orthorhombic AgRbB₂F₈ in Amm2 | PBEsol (remark: doubtful: the cell and its end members may not have kept one structure) | excess enthalpy over a mechanical mixture of Cmcm RbBF₄ and Cmcm AgBF₄ 22.55 meV atom⁻¹
phosphorus (P), substitutional Sb (Sb_{P}) in a sheet, 3.12% Sb doping | PBEsol (remark: doubtful) | IP 6.1 eV
Cd4ZnTe5 in Imm2, (100) surface, 9.2 Å film | HSE06 | theoretical minimum direct band gap 2.210 eV [observed: bulk Cd4ZnTe5 (alloy, F-43m): band gap 1.57 eV (300 K, optical transmission cut-on)]
trigonal potassium hexafluorogermanate (K₂GeF₆) in P-3, neutral K vacancy (V_{K}), 27-atom host supercell, chemical potentials taken from the elemental phases | SevenNet-0+D3(BJ) (machine-learned potential) | energy of formation 5.9 eV
rhombohedral Ga₅PAs₄ in R3m | PET-MAD-S 1.6 (machine-learned potential) | lowest zone-center optical phonon frequency (negative if imaginary) 45.52 cm⁻¹
MoPO5 in P4/n, Ge substituting for P, 1 in 4 | PBEsol | ΔE_sub 2.3 eV
orthorhombic Mo₃WN₂ in Imm2, (100) face, 6.3 Å thick | PBEsol (remark: doubtful) | density of electronic states g(E) within roughly 0.2 eV on either side of the Fermi level 0.696 states/eV per atom
Hf2N2Se in P-3m1, (10-11) surface, 5.6 Å film | PBEsol | surface energy σ 2.1 J/m²
L10 FeNi in P4/mmm, (101) face, 12.1 Å thick | MACE-MPA-0 (machine-learned potential) | surface energy σ 2.3 J/m²
ZrTi2N3 in I4/mmm, neutral Zr vacancy, 30-atom cell, from the pure elements | AM05 (remark: doubtful: it includes the strain energy of another functional's geometry) | energy of formation 3.9 eV
orthorhombic WGeSi in Cmcm | PBEsol+SOC (remark: doubtful: it includes the strain energy of another functional's geometry) | formation energy per atom -0.2 eV per atom
platinum diselenide (PtSe₂), neutral Pt vacancy (V_{Pt}) in a sheet, 36-atom simulation cell, Pt-rich chemical potentials | PET-OMat-S (machine-learned potential) | energy of formation 3.4 eV
Li2TaSbO6 in R-3 | PW91 | theoretical minimum direct band gap 3.285 eV
orthorhombic PAsO₄ in Pnma, Si-for-P substitution (Si_{P}), 1 in every 8 substituted | PBE+D3(BJ) | M_tot per cell 1 Bohr magnetons | largest single-site spin moment (m_max) 0.461 Bohr magnetons
CuAu-ordered InGaP2 in P-4m2 | PBEsol | average volume per atom 23 Å³ per atom
GdB12 in Fm-3m | PBEsol | cell parameter a 7.474 Å | mass per unit volume 4.566 g cm⁻³ | mean nearest-neighbor separation 1.800 Å | minimum interatomic distance 1.718 Å [observed: a = 7.524 Å (UB12 type, powder, synthesised under high pressure), density 4.475 g/cm³ (cubic, theoretical density)]